Computed values

formula	space group	case	method	result	measured
thorium germanate	No. 88	(001) in-plane biaxial strain of -1.5%	r²SCAN	lowest zone-center optical phonon frequency (negative if imaginary) 110.0 cm⁻¹; direction-averaged optical dielectric constant 4.098; isotropically averaged refractive index n(λ → ∞) 2.024; signed birefringence (n$_ε$ − n$_ω$) 0.013	unstrained ThGeO4 (I41/amd): refractive index = 1.954 (at 589 nm, along c, polarizing microscope)
YMnO3	R-3c	-	PBE	V/N 11.4 Å³/atom	YMnO3 (P63cm): volume = 12.41 Å³/atom (293 K, diffraction)
WMo7N8	P-6m2	-1% uniaxial strain along [1-100]	PBEsol	V/N 9.8 Å³/atom	-
diamond (carbon)	-	(001) in-plane biaxial strain of -1.5%	LDA	V/N 5.4 Å³/atom	unstrained C (Fd-3m): volume = 5.67 Å³/atom (293 K, diffraction)